Relaxed structures from a DFT study of interstitial Al in La2O3 (P-3m1)

They can include metastable forms and reference structures, such as a clean host or a free molecule. Learned potentials proposed many of the starting structures, and made any amorphous part.

A periodic cell (AlLa24O36, charge -1), relaxed in r2SCAN with forces of up to 0.12 eV/Å left:
61
Lattice="7.8705 0 -6.1266 -3.9353 6.8161 -6.1266 3.9353 6.8161 6.1266" pbc="T T T"
Al 4.771 6.404 -9.161
O 1.974 5.491 -8.321
O 4.052 9.289 -8.162
O 5.856 5.806 -7.8
La 2.12 7.838 -7.685
La 5.996 8.179 -7.28
La 3.865 4.451 -7.243
O 5.874 3.311 -6.136
O 0.179 6.834 -6.126
O 6.204 10.386 -6.076
O 3.74 6.893 -5.96
O 1.909 10.195 -6.023
La -1.752 5.605 -5.445
La 5.916 5.736 -4.675
La -0.039 9.026 -4.675
La 7.843 2.23 -4.562
La 3.797 9.031 -4.641
La 6.038 12.521 -4.591
La 3.824 2.263 -4.526
La 1.882 5.652 -4.494
La 7.962 9.231 -4.509
O 3.993 4.594 -4.128
O 7.849 4.565 -4.056
O 5.912 8.029 -4.082
O 3.97 11.356 -4.063
O 5.812 1.146 -4.049
O -0.255 4.659 -3.974
O -1.978 7.513 -3.943
O 1.878 7.973 -3.87
O 8.338 11.64 -3.854
O 5.827 5.684 -2.256
O 9.765 5.707 -2.251
O 3.913 9.049 -2.26
O -0.122 9.125 -2.251
O -0.155 2.226 -2.161
O 4.084 2.202 -2.143
O 7.783 9.182 -2.121
O 1.907 5.775 -2.04
O 1.989 12.461 -2.042
La 4.015 11.266 -1.691
La 1.942 1.315 -1.63
La -0.003 4.468 -1.576
La 3.832 4.473 -1.608
La -0.104 11.403 -1.646
La 7.802 4.671 -1.54
La 5.84 7.916 -1.523
La 1.91 8.01 -1.462
La 9.767 7.966 -1.433
O 7.728 6.8 -0.123
O 1.922 3.225 0.017
O 11.682 6.802 -0.048
O 3.93 6.859 -0.015
O 1.941 10.129 -0.049
O 5.8 10.193 -0.015
O 0.081 7.1 0.091
La 5.861 5.616 1.442
La 1.931 5.78 1.448
La 3.975 9.136 1.566
O 3.862 4.547 2.095
O 5.854 7.786 2.137
O 1.94 7.984 2.222

A periodic cell (AlLa24O36, atomic moments summing to 0.5 μB), relaxed in r2SCAN with forces of up to 0.11 eV/Å left:
61
Lattice="7.8705 0 -6.1266 -3.9353 6.8161 -6.1266 3.9353 6.8161 6.1266" pbc="T T T"
Al 4.741 6.422 -9.181
O 1.958 5.502 -8.326
O 4.047 9.282 -8.128
O 5.835 5.811 -7.835
La 2.104 7.849 -7.691
La 3.853 4.447 -7.279
La 5.995 8.174 -7.274
O 5.879 3.337 -6.146
O 0.165 6.835 -6.119
O 6.196 10.389 -6.068
O 3.724 6.867 -5.955
La -1.732 5.581 -5.414
La 5.9 5.717 -4.659
La -0.051 9.033 -4.659
La 3.806 9.038 -4.651
La 7.853 2.241 -4.554
La 6.02 12.53 -4.601
La 3.849 2.244 -4.546
La 1.904 5.69 -4.521
La 7.962 9.226 -4.523
O 3.966 4.564 -4.073
O 5.914 8.018 -4.105
O 3.954 11.355 -4.065
O 5.811 1.165 -4.034
O -0.197 4.631 -3.985
O 7.835 4.566 -4.021
O -1.982 7.518 -3.951
O 1.881 7.977 -3.883
O 8.324 11.643 -3.871
O 3.917 9.033 -2.271
O 4.022 2.214 -2.153
O -0.111 2.273 -2.187
O 5.829 5.692 -2.244
O 9.768 5.715 -2.238
O -0.114 9.115 -2.233
O 1.92 5.723 -2.08
O 7.8 9.177 -2.147
O 1.994 12.47 -2.015
La 4.013 11.253 -1.698
La 1.927 1.277 -1.605
La -0.045 4.511 -1.567
La 3.878 4.483 -1.575
La -0.104 11.404 -1.631
La 7.809 4.67 -1.52
La 5.853 7.93 -1.537
La 1.913 7.983 -1.475
La 9.793 7.977 -1.452
O 7.756 6.828 -0.085
O 11.694 6.834 -0.068
O 1.913 3.231 0.046
O 3.937 6.851 -0.009
O 1.974 10.107 -0.035
O 5.816 10.174 -0.038
O 5.814 3.423 0.077
O 0.087 7.034 0.06
La 5.857 5.633 1.454
La 1.922 5.752 1.465
La 3.949 9.107 1.533
O 3.871 4.55 2.116
O 5.851 7.832 2.169
O 1.95 7.978 2.214

A periodic cell (AlLa24O36, atomic moments summing to 0.6 μB), relaxed in r2SCAN with forces of up to 0.15 eV/Å left:
61
Lattice="7.8705 0 -6.1266 -3.9353 6.8161 -6.1266 3.9353 6.8161 6.1266" pbc="T T T"
O 3.965 9.092 -8.435
O 5.917 5.603 -8.294
O 1.965 5.667 -8.323
La 1.995 7.97 -7.677
La 3.923 4.546 -7.629
La 5.933 7.82 -7.624
O 0.015 6.769 -6.216
O 3.938 6.857 -6.214
O 5.886 3.377 -6.091
O 7.849 6.684 -6.085
O 7.802 13.54 -6.087
O 5.934 10.211 -5.966
La 7.748 2.042 -4.958
La 3.924 2.288 -4.651
La -1.972 5.584 -4.666
La 7.822 9.089 -4.661
La 5.959 5.617 -4.57
La 1.957 5.709 -4.643
La -0.117 9.093 -4.573
La 3.939 9.065 -4.637
La 5.944 12.433 -4.601
O 3.889 11.382 -4.07
O 5.872 1.097 -4.012
O 0.042 4.53 -3.954
O 3.927 4.558 -3.992
O -1.984 7.762 -4.026
O 5.888 7.898 -3.978
O 1.952 7.967 -3.999
O 7.881 11.327 -3.93
O 7.881 4.477 -3.825
Al 9.146 3.415 -3.039
O 3.96 2.254 -2.236
O 1.985 5.7 -2.19
O 9.796 5.785 -2.191
O 3.941 9.124 -2.232
O 7.82 9.111 -2.214
O 1.923 12.49 -2.17
O -0.021 2.231 -2.101
O 5.856 5.703 -2.133
O 0.066 8.974 -2.083
La 9.754 7.957 -1.581
La -0.127 11.313 -1.578
La 2.018 1.131 -1.539
La 0.046 4.528 -1.536
La 3.908 4.493 -1.522
La 2.021 7.961 -1.535
La 5.879 7.998 -1.525
La 3.908 11.385 -1.536
La 7.691 4.715 -1.153
O 2.016 3.388 -0.172
O 5.887 3.39 -0.111
O 7.79 6.902 -0.064
O 3.897 6.878 0.038
O 2.041 10.203 0.014
O 5.889 10.216 -0.033
La 1.996 5.747 1.434
La 5.853 5.743 1.546
La 3.921 9.099 1.499
O 3.994 4.594 2.095
O 1.941 7.975 2.133
O 5.895 7.989 2.185

A periodic cell (AlLa24O36, atomic moments summing to 0.5 μB), relaxed in r2SCAN with forces of up to 0.14 eV/Å left:
61
Lattice="7.8705 0 -6.1266 -3.9353 6.8161 -6.1266 3.9353 6.8161 6.1266" pbc="T T T"
O 5.918 5.656 -8.231
O 3.869 9.116 -8.112
La 3.794 4.58 -7.766
La 1.884 7.816 -7.802
La 5.944 7.983 -7.669
O 6.102 10.121 -6.336
O 3.641 6.674 -6.222
O 1.986 3.399 -6.075
O 6.015 3.406 -6.096
O -0.061 6.973 -6.135
La 3.832 8.881 -5.05
La 6.058 12.649 -4.886
La 3.867 2.274 -4.709
La 5.94 5.546 -4.653
La 0.053 9.122 -4.679
La 7.862 2.278 -4.552
La 2.035 5.658 -4.559
La 7.715 9.117 -4.602
La -2.093 5.856 -4.453
O 4.025 11.247 -4.463
O -0.063 4.576 -4.174
O 5.735 7.75 -4.148
O 7.942 11.372 -4.069
O 5.815 1.164 -4.047
O 2.056 7.951 -3.967
O 3.959 4.526 -3.94
O 7.927 4.541 -3.876
O -1.924 8.099 -3.898
Al 5.071 10.608 -3.109
O 0.064 9.056 -2.268
O 5.388 12.228 -2.309
O 0.019 2.311 -2.222
O 3.905 2.276 -2.244
O 1.991 5.679 -2.183
O 5.927 5.676 -2.151
O 3.896 9.539 -2.229
O 9.866 5.718 -2.083
O 7.922 9.063 -2.134
O 2.049 12.46 -2.144
La 5.87 7.996 -1.616
La 0.015 11.28 -1.568
La 1.971 1.17 -1.514
La 3.967 4.514 -1.516
La 0.02 4.56 -1.5
La 7.886 4.59 -1.457
La 2.014 8.004 -1.535
La 9.845 8.028 -1.542
La 3.644 11.496 -0.763
O 3.947 7.014 -0.112
O 1.828 10.131 -0.079
O 0.058 0.104 0.047
O 5.777 3.337 -0.025
O 1.963 3.417 -0.038
O 0.064 6.723 -0.037
O 7.836 6.901 -0.021
La 1.941 5.71 1.515
La 5.98 5.675 1.525
La 3.925 9.011 1.541
O 3.956 4.619 2.115
O 1.94 7.949 2.168
O 5.88 7.905 2.183

A periodic cell (AlLa24O36, charge -1), relaxed in r2SCAN with forces of up to 0.14 eV/Å left:
61
Lattice="7.8705 0 -6.1266 -3.9353 6.8161 -6.1266 3.9353 6.8161 6.1266" pbc="T T T"
O 2.034 5.666 -8.339
O 5.968 5.685 -8.298
O 3.927 9.107 -8.263
La 4.018 4.605 -7.685
La 1.967 7.925 -7.614
La 5.863 8.055 -7.451
O 0.104 6.87 -6.345
O 5.891 3.429 -6.154
O 3.987 6.809 -6.188
O 5.835 10.302 -6.181
O 1.891 3.461 -6.074
O 7.932 6.867 -5.973
La -2.192 5.537 -5.221
La 7.936 2.187 -4.554
La 3.952 2.323 -4.624
La 5.917 5.706 -4.624
La 0.001 9.022 -4.566
La 7.932 9.068 -4.592
La 3.954 9.168 -4.601
La 5.879 12.541 -4.628
La 1.95 5.705 -4.546
O 7.877 4.509 -4.032
O 3.962 4.586 -3.957
O 2.096 8.025 -4.03
O 5.904 7.991 -3.998
O 7.864 11.366 -4.022
O 5.89 1.161 -3.943
O 3.918 11.417 -3.912
O -0.055 4.576 -3.803
O -1.975 7.833 -3.801
Al -0.636 6.418 -3.26
O 3.992 2.327 -2.201
O 5.939 5.738 -2.209
O 9.757 5.743 -2.228
O 3.94 9.103 -2.17
O 0.02 2.267 -2.119
O 7.851 9.128 -2.149
O -0.008 9.221 -2.124
O 2.119 5.599 -1.994
O 1.934 12.49 -1.946
La 1.861 7.916 -1.563
La -0.132 11.386 -1.552
La 2.059 1.203 -1.54
La 4.039 4.545 -1.464
La 7.854 4.565 -1.529
La 5.876 7.985 -1.502
La 9.838 7.992 -1.472
La 4.015 11.374 -1.525
La 0.1 4.448 -1.299
O 1.997 3.251 0.041
O 5.951 3.505 -0.007
O 7.856 6.837 0.03
O 11.628 6.869 0.019
O 4.07 6.834 0.085
O 1.972 10.06 0.065
La 1.976 5.732 1.504
La 5.885 5.724 1.538
La 3.932 9.152 1.536
O 3.938 4.563 2.147
O 2.004 7.967 2.229
O 5.939 7.983 2.206

A periodic cell (AlLa24O36, charge -1), relaxed in r2SCAN with forces of up to 0.12 eV/Å left:
61
Lattice="7.8705 0 -6.1266 -3.9353 6.8161 -6.1266 3.9353 6.8161 6.1266" pbc="T T T"
O 1.959 5.642 -8.36
O 3.908 9.101 -8.271
O 5.739 5.554 -8.19
La 1.963 7.872 -7.686
La 3.851 4.485 -7.608
La 5.721 7.915 -7.386
O 0.002 6.757 -6.387
O 3.818 6.833 -6.178
O 5.908 10.238 -6.176
O -3.886 6.849 -6.077
O 5.851 3.328 -6.037
O 7.869 6.773 -5.98
La 0.037 9.336 -5.11
La 5.92 12.493 -4.657
La 3.963 2.305 -4.608
La 7.916 2.252 -4.603
La -2.016 5.623 -4.613
La 5.923 5.637 -4.62
La 1.88 5.774 -4.582
La 3.889 9.143 -4.589
La 7.88 9.056 -4.632
O -0.035 4.423 -4.067
O 3.924 4.568 -3.972
O 5.865 7.952 -4.048
O 7.844 11.317 -3.98
O 5.9 1.118 -3.946
O 7.863 4.518 -3.919
O 2.047 8.013 -3.894
O 3.943 11.407 -3.944
O -1.959 7.929 -3.825
Al -0.229 7.47 -3.219
O -0.032 9.068 -2.354
O 0.007 2.286 -2.169
O 5.958 5.715 -2.219
O 9.859 5.697 -2.172
O 7.891 9.04 -2.214
O 3.963 9.129 -2.155
O 1.91 12.479 -2.209
O 2.063 5.654 -2.128
O 3.943 2.331 -2.017
La -0.014 4.67 -1.58
La -0.012 11.266 -1.606
La 1.951 1.101 -1.526
La 7.889 4.545 -1.502
La 3.981 4.639 -1.548
La 5.914 7.973 -1.537
La 9.869 7.978 -1.519
La 3.907 11.408 -1.501
La 2.046 7.97 -1.439
O 4.001 6.891 -0.077
O 1.869 10.194 -0.084
O 6.012 3.524 0.017
O 7.877 6.831 0.013
O 5.95 10.135 -0.024
O 1.884 3.475 0.065
La 1.908 5.674 1.493
La 5.947 5.715 1.487
La 3.988 9.049 1.506
O 3.933 4.613 2.059
O 2.001 7.956 2.139
O 5.951 7.956 2.208

A periodic cell (AlLa24O36, charge -1), relaxed in r2SCAN with forces of up to 0.14 eV/Å left:
61
Lattice="7.8705 0 -6.1266 -3.9353 6.8161 -6.1266 3.9353 6.8161 6.1266" pbc="T T T"
O 5.963 5.624 -8.211
O 3.818 9.157 -8.015
La 3.807 4.613 -7.821
La 1.893 7.767 -7.838
La 5.884 7.959 -7.707
O 3.664 6.67 -6.252
O 6.105 10.066 -6.341
O 6.027 3.382 -6.087
O -0.044 6.976 -6.124
La 3.862 8.9 -5.107
La 6.147 12.634 -4.84
La 3.827 2.284 -4.716
La 5.955 5.529 -4.67
La 0.079 9.143 -4.682
La 2.036 5.677 -4.579
La 7.717 9.067 -4.621
La 7.825 2.241 -4.506
O 4.039 11.286 -4.512
La -2.097 5.901 -4.446
O -0.051 4.572 -4.162
O 5.72 7.735 -4.179
O 5.738 1.159 -4.094
O 8.007 11.3 -4.145
O 3.945 4.53 -3.969
O 2.082 7.97 -4.006
O -1.897 8.175 -3.922
O 7.935 4.525 -3.843
Al 5.044 10.614 -3.135
O 0.078 9.028 -2.258
O 3.874 9.561 -2.258
O 5.37 12.211 -2.309
O 0.014 2.302 -2.198
O 3.911 2.28 -2.238
O 1.998 5.701 -2.215
O 5.916 5.684 -2.197
O 7.92 9.074 -2.171
O 2.045 12.448 -2.108
O 9.873 5.724 -2.012
La 2.04 8.012 -1.56
La 5.88 7.99 -1.618
La 1.977 1.17 -1.494
La 3.968 4.519 -1.528
La 0.052 4.552 -1.497
La 9.824 8.043 -1.506
La 0.012 11.249 -1.539
La 7.869 4.641 -1.415
La 3.651 11.477 -0.738
O 2.014 3.466 -0.075
O 3.952 6.998 -0.098
O 7.695 6.967 -0.11
O 1.871 10.054 -0.089
O 5.744 3.48 0.032
O 0.091 6.671 0.022
O 5.878 10.191 0.049
O 0.09 0.128 0.061
La 1.933 5.694 1.54
La 5.959 5.67 1.543
La 3.908 9.004 1.564
O 3.945 4.617 2.183
O 1.944 7.925 2.204
O 5.863 7.906 2.219

A periodic cell (AlLa24O36, charge +2, atomic moments summing to 0.5 μB), relaxed in r2SCAN:
61
Lattice="7.8705 0 -6.1266 -3.9353 6.8161 -6.1266 3.9353 6.8161 6.1266" pbc="T T T"
Al 4.764 6.389 -9.169
O 2.046 5.544 -8.342
O 4.064 9.204 -8.193
O 5.722 5.841 -7.787
La 2.057 7.897 -7.655
La 3.81 4.392 -7.21
La 6.012 8.211 -7.208
O 5.912 3.317 -6.131
O 0.152 6.846 -6.135
O 6.156 10.401 -6.077
O 3.68 6.9 -5.937
La -1.73 5.554 -5.418
La 5.953 12.515 -4.669
La 3.939 2.181 -4.56
La 7.864 2.303 -4.609
La 5.863 5.716 -4.639
La -0.079 9.048 -4.629
La 3.793 9.047 -4.624
La 1.901 5.743 -4.538
La 7.965 9.236 -4.5
O 3.901 4.509 -4.072
O 5.92 8.02 -4.112
O 5.9 1.135 -3.962
O -0.164 4.621 -3.984
O 7.81 4.576 -4.02
O 3.956 11.366 -4.047
O -2.068 7.504 -3.941
O 1.86 7.979 -3.859
O 8.269 11.706 -3.886
O 9.77 5.7 -2.261
O 3.944 2.258 -2.178
O -0.013 2.353 -2.228
O 5.836 5.693 -2.236
O 3.916 9.033 -2.249
O -0.125 9.109 -2.222
O 1.916 5.615 -2.099
O 7.819 9.172 -2.137
O 2.016 12.473 -2.02
La 4.056 11.272 -1.704
La 1.916 1.223 -1.587
La -0.118 4.569 -1.554
La -0.095 11.409 -1.643
La 3.929 4.511 -1.528
La 7.824 4.629 -1.544
La 5.857 7.936 -1.547
La 1.905 7.957 -1.474
La 9.849 7.965 -1.495
O 11.706 6.849 -0.15
O 5.801 10.166 -0.053
O 5.829 3.41 0.028
O 3.951 6.838 -0.015
O 7.856 6.807 -0.018
O 0.074 6.99 0.019
O 1.967 10.095 -0.009
O 1.911 3.227 0.081
La 1.918 5.731 1.456
La 5.876 5.66 1.469
La 3.918 9.087 1.483
O 3.898 4.554 2.104
O 5.872 7.916 2.173
O 1.96 7.977 2.201

A periodic cell (AlLa48O72, charge -1), relaxed in r2SCAN:
121
Lattice="-11.8058 -6.8161 0 0 -13.6322 0 -7.8705 0 12.2532" pbc="T T T"
O -11.77 -13.632 0.033
O -10.021 -10.274 0.007
O -7.975 -6.688 0.046
O -1.985 -3.351 0.032
O -3.921 -13.685 0.071
O -5.921 -10.275 0.09
O -1.918 -10.261 0.088
O -11.801 -6.853 0.086
O -5.868 -3.352 0.108
La -1.975 -8.001 1.447
La -11.853 -18.148 1.525
La -9.871 -14.756 1.502
La -5.84 -14.805 1.527
La -11.818 -11.401 1.462
La -3.945 -11.368 1.453
La -5.846 -7.965 1.54
La -7.883 -4.515 1.47
La -3.976 -4.519 1.511
La -7.824 -11.449 1.568
La -1.987 -1.15 1.576
La -10.013 -7.842 1.693
O -7.976 -9.068 1.99
O -7.873 -15.847 2.118
O -2.027 -5.704 2.093
O -11.803 -15.887 2.166
O -5.881 -12.552 2.193
O -9.816 -12.514 2.166
O -1.982 -12.515 2.203
O -3.933 -9.096 2.159
O -5.915 -5.688 2.159
O -9.88 -5.618 2.234
O -11.852 -9.122 2.262
O -3.904 -2.301 2.272
O -13.784 -14.807 3.898
O -9.843 -14.778 3.94
O -11.777 -11.438 3.867
O -7.832 -11.365 3.928
O -3.963 -11.342 3.905
O -5.951 -7.999 3.905
O -7.894 -4.521 3.896
O -11.839 -18.139 3.974
O -5.87 -14.815 3.99
O -9.875 -7.915 4.031
O -13.757 -7.952 4.103
O -3.969 -4.577 4.051
La -13.73 -12.536 4.527
La -13.819 -19.252 4.618
La -11.812 -15.88 4.63
La -7.873 -15.9 4.608
La -9.821 -12.504 4.628
La -5.874 -12.533 4.635
La -7.914 -9.122 4.624
La -3.944 -9.098 4.598
La -5.997 -5.713 4.556
La -11.8 -9.222 4.671
La -9.865 -5.601 4.668
La -3.911 -2.281 4.72
O -13.62 -10.458 5.938
O -9.73 -10.302 5.947
O -13.86 -17.01 6.088
O -11.831 -13.691 6.077
O -7.867 -13.656 6.117
O -3.997 -13.488 6.066
O -5.942 -10.212 6.139
O -4.022 -6.918 6.095
O -7.827 -6.792 6.114
O -6.007 -3.501 6.1
O -9.788 -3.4 6.098
O -11.773 -6.691 6.172
La -15.784 -11.578 7.274
La -13.523 -7.778 7.471
La -15.818 -18.172 7.636
La -13.784 -14.891 7.637
La -9.84 -14.77 7.638
La -7.923 -11.373 7.64
La -5.926 -7.983 7.643
La -7.823 -4.51 7.641
La -11.983 -11.404 7.698
La -9.827 -7.868 7.682
La -11.802 -4.609 7.726
La -5.867 -1.154 7.695
O -15.638 -9.166 7.789
O -11.637 -9.169 8.049
O -13.938 -12.701 8.248
O -13.897 -5.614 8.236
O -15.779 -15.914 8.339
O -11.787 -15.922 8.301
O -9.873 -12.505 8.273
O -5.948 -12.537 8.324
O -7.874 -9.105 8.3
O -5.835 -5.687 8.303
O -9.748 -5.596 8.302
O -7.848 -2.245 8.321
Al -14.629 -9.797 9.164
O -15.802 -10.882 10.027
O -14.302 -8.219 10.005
O -15.746 -18.171 10.117
O -13.785 -14.772 10.128
O -9.836 -14.761 10.077
O -17.706 -14.74 10.113
O -7.881 -11.378 10.096
O -17.661 -7.998 10.149
O -9.789 -8.024 10.144
O -7.884 -4.565 10.101
O -11.765 -11.438 10.165
O -11.867 -4.475 10.161
La -11.915 -9.033 10.567
La -13.757 -5.823 10.644
La -15.739 -15.905 10.749
La -9.835 -12.506 10.747
La -17.699 -12.446 10.712
La -13.832 -12.435 10.684
La -9.943 -5.739 10.702
La -17.709 -19.298 10.755
La -11.813 -15.877 10.77
La -7.851 -9.105 10.75
La -7.917 -2.3 10.755
La -16.04 -8.948 11.522
O -15.743 -13.42 12.138
O -11.95 -6.918 12.201
O -17.711 -17.057 12.251

A periodic cell (AlLa48O72, atomic moments summing to 0.5 μB), relaxed in r2SCAN:
121
Lattice="-11.8058 -6.8161 0 0 -13.6322 0 -7.8705 0 12.2532" pbc="T T T"
O -9.857 -17.035 0.002
O -11.804 -13.595 0.012
O -10.037 -10.268 0.006
O -7.971 -6.669 0.041
O -2.004 -3.372 0.005
O -3.96 -13.664 0.064
O -5.905 -10.255 0.104
O -1.974 -10.202 0.061
O -11.818 -6.828 0.081
O -5.896 -3.384 0.071
La -11.862 -18.127 1.516
La -5.866 -14.778 1.523
La -9.881 -14.741 1.505
La -11.834 -11.386 1.478
La -3.97 -11.347 1.471
La -2.001 -7.981 1.471
La -7.902 -4.499 1.488
La -3.991 -4.523 1.519
La -7.844 -11.437 1.576
La -5.864 -7.954 1.553
La -2.01 -1.125 1.56
La -10.035 -7.824 1.689
O -7.995 -9.056 1.991
O -7.885 -15.832 2.123
O -2.038 -5.69 2.118
O -11.823 -15.864 2.162
O -9.836 -12.5 2.176
O -5.901 -12.534 2.211
O -1.996 -12.492 2.183
O -11.88 -9.101 2.249
O -3.95 -9.08 2.189
O -5.937 -5.675 2.171
O -9.898 -5.601 2.232
O -3.929 -2.291 2.247
O -13.805 -14.787 3.929
O -9.854 -14.762 3.945
O -11.797 -11.414 3.886
O -7.856 -11.347 3.946
O -3.977 -11.332 3.929
O -5.973 -7.987 3.921
O -7.917 -4.503 3.917
O -11.852 -18.119 3.96
O -5.887 -14.793 3.992
O -9.894 -7.896 4.027
O -13.786 -7.931 4.076
O -3.98 -4.563 4.054
La -13.822 -19.237 4.602
La -11.826 -15.858 4.628
La -7.886 -15.877 4.615
La -13.745 -12.517 4.55
La -9.846 -12.49 4.643
La -7.934 -9.105 4.623
La -3.967 -9.085 4.617
La -6.008 -5.698 4.568
La -5.895 -12.512 4.65
La -11.825 -9.191 4.658
La -9.886 -5.586 4.663
La -3.936 -2.272 4.684
O -13.642 -10.379 5.955
O -9.773 -10.246 5.988
O -13.838 -17.024 6.127
O -9.832 -17.027 6.118
O -11.829 -13.669 6.08
O -7.881 -13.64 6.128
O -3.97 -13.506 6.101
O -5.941 -10.21 6.15
O -4.055 -6.891 6.107
O -7.859 -6.778 6.126
O -6.014 -3.484 6.118
O -11.822 -6.683 6.176
La -15.805 -11.546 7.297
La -13.596 -7.786 7.436
La -15.807 -18.172 7.641
La -13.796 -14.86 7.639
La -9.857 -14.741 7.646
La -7.927 -11.359 7.646
La -5.929 -7.968 7.649
La -7.857 -4.504 7.638
La -11.988 -11.349 7.705
La -9.815 -7.874 7.655
La -11.82 -4.552 7.693
La -5.887 -1.145 7.7
O -15.66 -9.148 7.858
O -11.675 -9.079 8.119
O -13.929 -12.668 8.242
O -15.787 -15.909 8.337
O -11.805 -15.902 8.31
O -9.887 -12.478 8.281
O -5.952 -12.519 8.329
O -7.886 -9.086 8.305
O -5.855 -5.663 8.313
O -13.864 -5.648 8.278
O -9.809 -5.611 8.307
O -7.87 -2.238 8.324
Al -14.61 -9.787 9.205
O -14.275 -8.206 10.046
O -15.755 -18.161 10.108
O -13.798 -14.763 10.123
O -17.72 -14.724 10.117
O -9.86 -14.749 10.09
O -7.899 -11.347 10.104
O -15.786 -10.881 10.056
O -9.825 -7.973 10.117
O -7.901 -4.551 10.083
O -11.875 -4.501 10.13
O -11.768 -11.413 10.164
O -17.683 -7.979 10.161
La -11.898 -9.051 10.611
La -17.71 -12.428 10.72
La -13.825 -12.439 10.694
La -13.794 -5.777 10.682
La -9.914 -5.696 10.717
La -17.73 -19.274 10.759
La -15.756 -15.893 10.754
La -11.831 -15.885 10.77
La -9.848 -12.494 10.751
La -7.878 -9.068 10.755
La -7.935 -2.285 10.756
La -16.062 -8.931 11.524
O -15.743 -13.42 12.154
O -11.968 -6.902 12.222

A periodic cell (AlLa24O36, charge -1), relaxed in r2SCAN with forces of up to 0.16 eV/Å left:
61
Lattice="7.8705 0 -6.1266 -3.9353 6.8161 -6.1266 3.9353 6.8161 6.1266" pbc="T T T"
O 5.876 5.707 -8.725
O 1.949 5.672 -8.324
O 4.058 8.947 -8.199
La 3.934 4.659 -7.768
La 6.028 7.728 -7.595
La 1.975 7.925 -7.569
O 6.184 5.071 -6.416
O 0.101 6.723 -6.142
O 2.037 10.145 -6.099
O 5.889 10.209 -6.114
Al 5.925 3.399 -6.019
O 3.832 6.819 -6.035
La -1.953 5.602 -4.812
La 0.049 9.029 -4.673
La 5.852 12.521 -4.653
La 1.988 5.66 -4.646
La 3.964 9.089 -4.599
La 7.904 9.099 -4.629
La 7.998 2.133 -4.469
La 3.8 2.199 -4.363
La 5.717 5.791 -4.292
O 0.031 4.457 -4.133
O -1.865 7.895 -4.119
O 7.807 11.389 -4.07
O 2.001 7.95 -3.965
O 7.699 4.452 -3.889
O 3.91 11.351 -3.944
O 5.887 1.147 -3.847
O 5.947 8.037 -3.823
O 3.841 4.493 -3.685
O 0.038 2.172 -2.376
O -0.044 9.041 -2.263
O 9.787 5.514 -2.245
O 1.965 5.716 -2.186
O 3.992 9.089 -2.128
O 8 9.171 -2.136
O 1.928 12.414 -2.125
O 3.859 2.207 -1.963
O 5.876 5.718 -1.883
La 0.065 4.477 -1.734
La 9.885 7.772 -1.609
La -0.064 11.25 -1.556
La 1.852 1.065 -1.478
La 7.85 4.432 -1.463
La 1.974 7.957 -1.511
La 3.952 11.34 -1.5
La 3.852 4.55 -1.357
La 6.021 8.061 -1.397
O 1.901 3.452 -0.025
O 3.809 6.776 0.048
O 7.938 6.774 0.026
O 0.175 7.138 -0.024
O 1.915 10.135 -0.022
O 5.887 10.156 -0.005
La 1.839 5.609 1.447
La 3.89 8.966 1.418
La 5.865 5.595 1.487
O 3.895 4.496 2.089
O 1.939 7.844 2.172
O 5.824 7.792 2.17
O 3.89 6.775 6.049

A periodic cell (AlLa24O36, charge +1), relaxed in r2SCAN with forces of up to 0.12 eV/Å left:
61
Lattice="7.8705 0 -6.1266 -3.9353 6.8161 -6.1266 3.9353 6.8161 6.1266" pbc="T T T"
O 1.53 5.385 -8.336
O 5.895 5.674 -8.196
O 3.919 9.028 -8.144
La 1.888 7.824 -7.721
La 3.835 4.499 -7.638
La 6.02 7.981 -7.612
O 6.109 10.166 -6.291
O 3.674 6.652 -6.188
O 5.972 3.365 -6.069
O -3.865 6.885 -6.075
O -0.018 6.976 -6.107
O 1.892 10.086 -6.148
O 2.094 3.35 -6.015
La 3.872 8.89 -4.996
La 5.993 12.579 -4.953
La 3.939 2.235 -4.644
La 7.895 2.268 -4.571
La 5.947 5.555 -4.623
La 0.07 9.095 -4.637
La 2.071 5.643 -4.515
La 7.756 9.177 -4.547
La -2.049 5.795 -4.432
O 4.026 11.231 -4.347
O -0.028 4.57 -4.139
O 5.807 7.76 -4.144
O 5.952 1.033 -3.959
O 3.993 4.505 -3.897
O 7.938 4.518 -3.899
O 2.091 7.944 -3.917
O -1.943 8.026 -3.865
O 7.885 11.529 -3.92
Al 5.127 10.602 -3.031
O 0.046 2.321 -2.203
O 3.948 2.25 -2.208
O 0.091 9.058 -2.24
O 2.015 5.672 -2.143
O 5.955 5.658 -2.131
O 9.866 5.696 -2.093
O 7.965 9.04 -2.124
O 3.961 9.532 -2.13
O 2.073 12.458 -2.114
La 5.919 7.97 -1.583
La 0.042 11.306 -1.57
La 1.985 1.163 -1.493
La 3.987 4.503 -1.482
La 7.901 4.521 -1.497
La 0.043 4.572 -1.489
La 2.038 7.987 -1.493
La 9.89 8.001 -1.547
La 3.658 11.507 -0.74
O 0.105 6.768 -0.069
O 3.992 6.979 -0.084
O 1.962 3.391 -0.015
O 7.875 6.86 0.031
O 1.791 10.215 0.002
La 1.973 5.71 1.519
La 5.998 5.665 1.547
La 3.99 9.008 1.557
O 3.975 4.595 2.115
O 5.919 7.89 2.217
O 1.982 7.959 2.159
